First-principles data

compound & symmetry & system & measured & functional & remark & result \\
\hline
MnCo4Fe4 & I4/mmm & - & - & DFT-PBEsol & doubtful & V/N 10.1 A^3/atom \\
Ir$_4$Fe & C2/m & -3% biaxial strain in the (001) plane, other dimensions held & - & DFT-PBEsol & - & average nearest-neighbor distance 2.579 Å; shortest Fe–neighbor distance in the first coordination shell 2.584 Å; first-shell Fe bond distance (max.) 2.666 Å \\
Ta3WS6 & R3 & +1.6% uniaxial strain along [11-20] & - & DFT-PBEsol & - & density of electronic states g(E) within roughly 0.2 eV on either side of the Fermi level 0.525 states/eV per atom; elastic strain energy 1.097 meV per atom; uniaxial stress (tension positive) 1.217 GPa \\
HgSiS & P3m1 & - & - & DFT-HSE06 & - & calculated minimum direct energy gap 1.445 eV \\
BiSr$_2$I & R$\bar{3}$m & - & - & TASK & - & electron band mass 0.41 m0 \\
copper(II) hexafluorozirconate (CuZrF$_6$) & I4/m & - & - & TASK & - & magnetic moment 0.12 μB/atom \\
C$_4$H$_4$S$_2$ & P2$_1$ & - & - & r²SCAN+D3(BJ) & doubtful & electron band mass 5.29 m0 \\
molybdenum diphosphide (MoP$_2$) & Pa$\bar{3}$ & - & - & WC & doubtful: the run may have ended in a false, metastable or unconverged electronic or spin state & density of electronic states g(E) within roughly 0.4 eV on either side of the Fermi level 1.583 states/eV per atom; maximum local spin moment 0.000 μB \\
GeSi$_5$ & C222 & - & - & DFT-PBEsol & - & V/N 20.4 A^3/atom \\
Pb3Sb2O8 & C2/m & - & - & DFT (LDA) & - & calculated energy gap 1.76 eV \\
C$_6$H$_4$S$_4$ & P2$_1$/c & - & - & rVV10 & - & calculated energy gap 1.23 eV \\
C$_4$H$_5$N$_3$Se & P$\bar{1}$ & on the lattice of C4H5N3S & - & DFT (LDA) & - & electron band mass 2.00 m0 \\
Cu$_5$Ir & R32 & - & - & OFR2 & - & density of electronic states g(E) within roughly 0.2 eV on either side of the Fermi level 0.470 states/eV per atom \\
trirutile VTa$_2$O$_6$ & - & - & - & DFT (LDA) & not the ground state & maximum local spin moment 2.232 μB \\
lithium oxide (Li$_2$O) & Pnma & at 12 GPa & Li2O (Fm-3m) at ambient pressure: volume = 8.22 Å³/atom (diffraction) & rigid-ion Morse (force field) & - & V/N 7.1 A^3/atom \\
FeGe$_2$F$_6$ & P$\bar{1}$ & -3% biaxial strain in the (001) plane & - & optPBE-vdW & - & maximum local spin moment 3.646 μB \\
MnFe5Ni2 & Pmmm & - & - & DFT-r2SCAN & - & magnetic moment 2.40 μB/atom \\
Ta$_2$GaInO$_8$ & Cm & - & - & DFT-HSE06 & - & calculated energy gap 5.68 eV \\
Sc$_5$PAs$_4$ & Immm & - & - & PET-MAD-S 1.6 (machine-learned potential) & - & minimum optical phonon frequency ω$_{min}$ at the Γ point (imaginary modes negative) 96.29 cm-1 \\
Ir$_2$MnGe & Fm$\bar{3}$m & - & - & DFT-r2SCAN & - & V/N 14.1 A^3/atom \\
Li2TaBiO6 & R3 & - & - & SevenNet-0 (machine-learned potential) & - & minimum optical phonon frequency ω$_{min}$ at the Γ point (imaginary modes negative) 129.8 cm-1 \\
InGa2NAsP & Pm & Pm order with 56% unlike pairs & - & DFT-r2SCAN & - & ρ$_{calc}$ 5.335 g/cm³; average nearest-neighbor distance 2.202 Å; unit-cell edge length a 6.591 Å; unit-cell edge length b 3.801 Å; c-axis lattice parameter 9.297 Å; angle β between the conventional lattice vectors a and c 90.00 deg \\
C$_6$H$_2$B$_2$Cl$_2$Se$_4$ & P$\bar{1}$ & - & - & PET-OMAD-S+D3(BJ) (machine-learned potential) & doubtful: it relaxed to a cell whose proportions differ from the given one's by over 8% & V/N 17.4 A^3/atom \\
CrSc$_3$N$_4$ & P2/c & on the lattice of Sc3MoN4 & - & PBEsol+DMFT & - & maximum PM-phase persistent d-shell moment 2.853 μB; largest instantaneous d-shell magnetic moment 3.090 μB \\